r2SCAN meta-GGA predicts that SrAg5Bi3 (space group P21/m) has an E_f of -0.21 eV per atom.
the RPA on the bulk modulus (on r²SCAN's orbitals) predicts that N4OTi4 (space group I4/m, no. 87) has a B_RPA of 247 GPa.
r²SCAN+U predicts that CoMn2O5 (space group Cc, no. 9) has a mean atomic volume of 9.7 Å³/atom.
PBEsol+DMFT at 600 K with a fixed double counting, paramagnetic predicts that Hf2Mg4N9TaV2 (space group C2/m, no. 12) (double counting: fixed, bands: pbesol, kelvin: 600) has a DMFT spectral gap in the paramagnetic state of 0.0 eV, a mass enhancement m*/m from DFT+DMFT of 2.46, a γ_DMFT per f.u. of 33.2 mJ/(mol K²), a largest long-lived local moment along one axis in paramagnetic DMFT of 1.13 μB and a largest instantaneous local magnetic moment along one axis from DMFT of 1.98 μB.
r2SCAN meta-GGA gives B2Fe5Sb (space group I4/mcm, no. 140) a mean atomic volume of 11.6 Å³/atom.
r²SCAN+rVV10 gives GdO4Zr (space group C2/m, no. 12) a mass density of 6.87 g/cm³, a decomposition energy (negative if stable) of 70 meV/atom and an E_coh per atom of 7.05 eV per atom.
r2SCAN meta-GGA gives NTaTi (space group P3m1, no. 156) a G-modulus of 133 GPa and a Young's modulus of 339 GPa.
r2SCAN meta-GGA predicts that Y2BeO4 (space group Fddd) has a bulk modulus K of 158 GPa.
r²SCANh predicts that MgO6Sc2Zr (space group R3, no. 146) has a calculated VBM–CBM gap of 5.99 eV.
r²SCAN+U predicts that tetragonal Cr2FeO4 has a calculated VBM–CBM gap of 1.94 eV. Measurements on Cr2FeO4 (Fddd) find a band gap of 2.5 eV (single crystal, 10 K, optical conductivity onset from reflectivity).
HSE06 hybrid DFT gives GeO2 (space group Pa-3) an E_f of -1.45 eV per atom. In experiments on GeO2 (phase not stated), the formation enthalpy is -131.7 kcal/mol (298 K).
r²SCAN+U predicts that NiO5RhSc (space group P2_1/c, no. 14) has a mean atomic volume of 10.4 Å³/atom.
r²SCAN+DMFT at 600 K with a fixed double counting, paramagnetic predicts that Fe8NbSn4Ti3 (space group Pm-3m, no. 221) (double counting: fixed, bands: r2scan, kelvin: 600) has a DMFT spectral gap in the paramagnetic state of 0.0 eV, a largest long-lived local moment along one axis in paramagnetic DMFT of 0.44 μB and a largest instantaneous local magnetic moment along one axis from DMFT of 1.73 μB.
r2SCAN meta-GGA predicts that AgOPt3 (space group Pm, no. 6) has an E_f of -0.10 eV per atom.
derived from a Pourbaix diagram (r²SCAN, with tabulated energies of ions and oxides) predicts that CoSe2 (space group Pbca) has a largest thermodynamic driving force for aqueous decomposition at pH 0 over the −0.2 to 0.2 V potential window, normalized per Co atom of 0.71 eV.
r2SCAN meta-GGA predicts that Fe2Ge (space group Pbcm, no. 57) has an E_f of 0.04 eV per atom.